Calculated properties

| formula | symmetry | theory | volume [Å³ per atom] | experiment |
|---|---|---|---|---|
| O25 P1 Ta9 | P4/n, No. 85 | r2SCAN | 13.3 | - |
| DyBO3 (dysprosium borate) | P212121, No. 19 | r2SCAN | 11.7 | - |
| α-tin selenide | Pnma, No. 62 | vdW-DF-cx | 26.2 | SnSe (Fm-3m): volume = 27.27 Å³/atom (diffraction) |
| NiCuSb | P4/nmm | r2SCAN | 15.4 | - |
| B2 O6 Rb1 Ta1 | R-3, No. 148 | r2SCAN | 13.2 | - |
| F18 Hg3 Rb4 Sn3 | P-3, No. 147 | r2SCAN+rVV10 | 17.4 | - |
| Ag1 Cd1 Hf2 Ta1 | I4mm, No. 107 | r2SCAN | 19.7 | - |
| O2 Pb1 Sr1 | C2/c, No. 15 | r2SCAN | 17.8 | - |